crystal, symmetry, case, method, remark, result, experiment
NbWHf2O8, Pm, -, DFT-r2SCAN, -, volume 12.1 Å³ per atom, -
CaCu2SnSe4, I-4, "Co_Cu (site 1 of 2), 1 in 8", MACE-MPA-0 (machine-learned potential), -, substitution energy 0.66 eV, -
Ag2BrI, P4mm, -, PBE+D3(BJ), -, density 6.327 g/cm³; mean distance to the nearest neighbour 2.800 Å; mean distance from Br to its 4 nearest neighbours 2.780 Å, -
CdZn3SeSTe2, Cm, -, DFT-PBE, -, formation energy -0.55 eV per atom, -
B2O3, R-3c, "2D slab, 4 layers", HSE06@PBE, -, theoretical smallest direct gap 7.141 eV, -
Al5P3Sb2, R3m, "Al_Sb^{×} (site 2 of 2), 40-atom cell, from the pure elements", MACE-MPA-0 (machine-learned potential), -, formation energy 1.47 eV, -
AgCu5Sn2, Pmm2, "Cd_Sn (site 1 of 2), 12.5% Cd", DFT (LDA), -, density of states within about 0.4 eV of the Fermi level 0.269 states/eV per atom, -
W2MoN3, P-6m2, "V_N^{×} (next to 3 Mo and 3 W), 24-atom cell", DFT-r2SCAN, -, mean outward shift of the defect site's first shell of neighbours -0.033 Å; largest shift of a host atom 0.111 Å, -
HfN(10-10) surface, P63/mmc, 5.5 Å film, PET-OMat-S (machine-learned potential), -, surface energy 1.46 J/m², -
C49 HfSi2, Cmcm, -, PW91, -, density of states within about 0.2 eV of the Fermi level 0.238 states/eV per atom, -
tetragonal Bi2Pd, -, "2D slab, 4 layers", DFT (LDA), -, work function 4.05 eV, -
Al, -, "film, in (110) orientation,, about 10 Å thick", DFT-PBE, -, density of states within about 0.2 eV of the Fermi level 0.513 states/eV per atom, -
zinc-blende BP, F-43m, "neutral B vacancy, 54-atom cell, P-rich", SCAN, doubtful: it includes the strain energy of another functional's geometry, formation energy 3.20 eV, -
Sc2YN3(10-10) surface, P-3m1, 5.6 Å film, DFT-PBE, -, theoretical band gap 0.00 eV, -
CdHgSSe, P3m1, "(11-20) surface, 4.3 Å film", HSEsol, -, theoretical band gap 2.66 eV, -
LaYO3(11-20) surface, P3m1, 7.6 Å film, WC, -, electron affinity 0.66 eV, -
SnSiO4, Pmn21, -, PET-MAD-S 1.6 (machine-learned potential), -, volume 9.9 Å³ per atom, -
Sn3Ge5, Pm, -, DFT (LDA), -, density of states within about 0.4 eV of the Fermi level 0.092 states/eV per atom, -
InAl5As6, Cm, "V_Al^{×} (site 4 of 5), 36-atom cell", DFT-PBEsol, -, theoretical widest gap near the Fermi level 1.099 eV; theoretical gap between filled and empty levels 0.000 eV, -
zinc-blende CdSe, F-43m, "neutral Se vacancy, 32-atom cell, Se-rich", DFT (LDA), -, formation energy 2.82 eV, -
ZrTi2N2O(110) surface, I4mm, 6.6 Å film, DFT-PBE, -, work function 2.35 eV, -
LuYIr6C4, P6/mmm, -, RPBE, -, formation energy 0.10 eV per atom, -
Mg3NiC4(010) surface, Immm, 6.5 Å film, DFT-PBE, -, work function 4.27 eV, -
Ni3Sn4, C2/m, -, PET-OMat-S (machine-learned potential), -, formation energy -0.23 eV per atom, formation enthalpy = -177.3 kJ/mol
In2AlP2As, P3m1, -, PET-OMAD-S (machine-learned potential), without LO-TO splitting, highest zone-center phonon frequency 414 cm⁻¹, -
Hf2ZrTi2N5, Imm2, -, DFT-PBEsol, -, formation energy -1.94 eV per atom, -
LaSi2NbO8, I-4m2, "(100) surface, 10.3 Å film", DFT-PBEsol, -, ionization potential 6.96 eV, -
Si4Ge3Sn, Pm, "V_Ge^{×} (site 1 of 3), under +0.75% of biaxial strain in the (100) plane (on the ordered crystal's own axes), 32-atom cell, from the pure elements", DFT-PBEsol, doubtful: it includes the strain energy of another functional's geometry, formation energy 1.94 eV, -
Ag2InGaTe4, I-4, -, DFT-PBEsol, -, elastic Debye temperature 173.8 K, -
Ag3PdZn4, R-3m, -, DFT-PBEsol, -, formation energy -0.15 eV per atom, -
TlGaSeTe(100) surface, P4/mbm, 4.2 Å film, PW91, doubtful: it includes the strain energy of another functional's geometry, surface energy 0.19 J/m², -
PdPb2Sn2, P2/c, -, PET-MAD-S 1.6 (machine-learned potential), -, bulk modulus 48 GPa, -